Computed values

[GLLB-SC] ZnCd2WN4 (Pc), -1.5% biaxial strain in the (001) plane: calculated energy band gap = 2.66 eV
[GW (G0W0 from PBE)] cubic perovskite ZrBaO3, started as R3m: calculated energy band gap = 4.51 eV [observed: band gap 4.8 eV (cubic perovskite, powder, UV-visible spectroscopy)]
[PBE] Ti2GaCuO6 (R3, No. 146), -0.8% uniaxial strain along [1-100]: calculated energy band gap = 0.94 eV
[PBE0@PBE] ordered chalcopyrite SnZnP2, -3% uniaxial strain along [001]: calculated energy band gap = 2.27 eV [observed: unstrained SnZnP2 (I-42d): band gap 1.66 eV]
[HSE03] SnSiO4 (Cmmm, No. 65): calculated energy band gap = 3.31 eV
[LDA] GaAlN2 (Pmc21, No. 26): calculated energy band gap = 3.16 eV
[PBE] AlGaCu2Se4 (I-4, No. 82), -1% uniaxial strain along [001]: calculated energy band gap = 0.40 eV [observed: unstrained CuAl0.5Ga0.5Se2 (alloy): band gap 2.21 eV (single crystal, 10 K, from A exciton series, wavelength-modulated reflectivity)]
[PBE] Sn3PbO4, isolated sheet: calculated energy band gap = 2.57 eV